Computed values

## Ga<sub>6</sub>TeSe<sub>2</sub>S<sub>3</sub>, 2D slab, +1.6% uniaxial strain along the shortest lattice vector, other dimensions fixed
DFT (r2SCAN) results
remark: doubtful
CBM depth below vacuum: 4.08 eV

## Cs<sub>2</sub>SnBr<sub>3</sub>I<sub>3</sub> (Fmm2, no. 42), (100)-plane biaxial strain: +2.4%, cell clamped out of plane
DFT (PBE) results
calculated direct band gap: 0.676 eV
experiment: unstrained Cs2SnBr3I3 (cubic, Fm-3m): band gap = 1.43 eV

## Sr2Cd4TlIn (R-3m)
PET-OMAD-S (machine-learned potential) results
remark: without LO-TO splitting
highest phonon wavenumber at q = 0 (without LO–TO splitting): 137 cm-1

## Pb<sub>2</sub>TiNbO<sub>6</sub> (P4/mmm, no. 123), pressurized to 10 GPa
SevenNet-0 (machine-learned potential) results
mean atomic volume: 12.5 Å³ per atom

## hcp Cu, +3% [11-20] uniaxial strain
DFT (PBE) results
remark: without LO-TO splitting
highest phonon wavenumber at q = 0 (without LO–TO splitting): 238 cm-1

## Ga<sub>2</sub>PAs (Ima2, no. 46)
DFT (PBE) results
calculated band gap: 1.34 eV
experiment: Ga2PAs (alloy, F-43m): band gap = 2.0 eV (300 K)

## CrRuO3 (R3c, #161)
PET-OMat-S (machine-learned potential) results
remark: not the ground state
bulk modulus K: 202 GPa

## CoGe<sub>2</sub> (Cmce, no. 64), (001)-plane biaxial strain: +1%, cell clamped out of plane
AM05 results
D(E) averaged from about 0.4 eV below to about 0.4 eV above E<sub>F</sub>: 0.433 states/eV per atom

## arsenopyrite-type RuSbS, +1.5% [010] uniaxial strain
DFT (PBEsol) results
mean atomic volume: 18.2 Å³ per atom

## FeCoPtRh (Pmmm, no. 47)
SevenNet-0 (machine-learned potential) results
arithmetic mean of the Voigt and Reuss shear moduli: 72.45 GPa
E<sub>VRH</sub>: 189.7 GPa
VRH Poisson's ratio: 0.309
v<sub>L</sub> (polycrystal): 4.489 km s⁻¹
polycrystalline transverse sound velocity: 2.361 km s⁻¹
Debye temperature Θ<sub>D</sub> from the average sound velocity: 332.7 K

## InGaSSe (P-3m1, no. 164), under biaxial strain of +3.6% in the (0001) plane
PBE+D3(BJ) results
strain component in the direction normal to (0001): -2.379 %

## MnS<sub>2</sub> (Fd-3m, no. 227)
DFT (LDA) results
remark: doubtful: it includes the strain energy of another functional's geometry
formation energy: -0.66 eV per atom
experiment: MnS2 (Pa-3): formation enthalpy = -223.9 kJ/mol (298 K)